DFT results

SevenNet-l3i5 (machine-learned potential) gives TaGaSn₂O₆ (P4/mmm) (remark: without LO-TO splitting) a highest-frequency Γ mode without LO–TO splitting of 728 cm-1. As measured, CsO (Immm) has a highest zone-centre phonon of 742 cm⁻¹ (by Raman scattering). PBE gives CsO (Immm) (remark: without LO-TO splitting) a highest-frequency Γ mode without LO–TO splitting of 789 cm-1. PET-OMat-S (machine-learned potential) gives alpha-cesium lead iodide (remark: without LO-TO splitting) a highest-frequency Γ mode without LO–TO splitting of 61 cm-1. PET-OMat-S (machine-learned potential) gives Ni₃NCl₃ (Pm3̄m) (remark: without LO-TO splitting) a highest-frequency Γ mode without LO–TO splitting of 316 cm-1.